We ran PET-MAD-S 1.6 (machine-learned potential) on TaNb2VN4 (Pmm2, orthorhombic) and found that its bulk modulus is 299 GPa.
We ran SevenNet-l3i5 (machine-learned potential) on Sc2MnCuPb4 (Amm2) and found that its bulk modulus is 62 GPa.
When RuCo2Ni2Si10 (R3m) is calculated with MACE-MPA-0 (machine-learned potential), the bulk modulus is 171 GPa.
We ran r²SCAN on CN (Pnnm, orthorhombic) and found that its bulk modulus is 360 GPa. Experiment gives it a bulk modulus of 365 GPa (single crystal, single-crystal XRD on decompression).
We ran r²SCAN on CsYbBr3 (Pm-3m, cubic) and found that its bulk modulus is 26 GPa.
When 1T-NbS2 (P-3m1, trigonal) is calculated with r2SCAN+D3(BJ), the bulk modulus is 48 GPa. In the lab, NbS2 (3-layer polytype, R3m) shows a bulk modulus of 57 GPa (powder X-ray diffraction in a diamond anvil cell to 14 GPa).
We ran MACE-MPA-0 (machine-learned potential) on K4NiPdSe4 (C2/m, monoclinic) and found that its bulk modulus is 25 GPa.
We ran r²SCAN on BeCd6Te7 (R3, rhombohedral) and found that its bulk modulus is 43 GPa.